Calculated properties

At the DFT-PBEsol level, rocksalt InN (space group Fm3̄m, no. 225) (under 1 GPa) shows a volume of 12.5 Å³ per atom. Experimentally, InN (P63mc) at ambient pressure has a volume of 15.39 Å³/atom (diffraction). At the DFT (LDA) level, Al₄CO₄ (space group Cmc2₁, no. 36) shows a volume of 12.3 Å³ per atom. In experiments on Al4CO4 (Cmc21), the volume is 12.46 Å³/atom (diffraction). At the TM level, YPtP (space group P-6m2) shows a volume of 18.6 Å³ per atom. At the DFT-PBEsol level, KCN (space group R3m, no. 160) (under 20 GPa) shows a volume of 12.6 Å³ per atom. According to HISS, Li4PtO4 (space group I4/m) (remark: doubtful: it relaxed to a cell whose proportions differ from the given one's by over 8%) has a volume of 10.2 Å³ per atom. According to HSE06+D3(BJ), C₄H₆Cl₁₀Si₄ (space group P1̄, no. 2) (under 8 GPa) has a volume of 13.8 Å³ per atom. When C4H6Cl10Si4 (P-1) at ambient pressure is measured, the volume is 18.94 Å³/atom (293 K, diffraction). At the DFT-PBEsol level, intermetallic Ca₅Tl₄Sn (space group P4/mmm, no. 123) shows a volume of 27.8 Å³ per atom. According to vdW-DF-C09, C₃IN (space group P2₁/m, no. 11) (remark: doubtful: it relaxed to a cell whose proportions differ from the given one's by over 8%) has a volume of 19.3 Å³ per atom. At the DFT-PBEsol level, Tl2AgSb (space group Amm2) (at 1 GPa) shows a volume of 26.9 Å³ per atom. At the mBEEF level, intermetallic Ta₂W₃ (space group I4/mmm, no. 139) shows a volume of 16.0 Å³ per atom. According to r²SCAN+rVV10, IrCuC₄ (iridium copper carbide) (space group Cmmm, no. 65) has a volume of 10.8 Å³ per atom. According to DFT (r2SCAN), TiVNi2Si4 (space group P4/mmm) (P4/mmm order with 33% unlike pairs) has a volume of 12.2 Å³ per atom. At the SevenNet-0 (machine-learned potential) level, intermetallic MnFeCo₂₀Ni₂ (space group Amm2, no. 38) shows a volume of 10.7 Å³ per atom. At the r²SCAN+rVV10 level, NaNCO (space group Cm, no. 8) shows a volume of 13.4 Å³ per atom. According to DFT (r2SCAN), MgCu2-type ZrZn₂ has a volume of 16.5 Å³ per atom. As measured, it has a volume of 16.86 Å³/atom (diffraction). According to DFT-PBEsol, Ti₆AlSnC₂ (titanium aluminum tin carbide) (space group Fm3̄m, no. 225) has a volume of 14.5 Å³ per atom.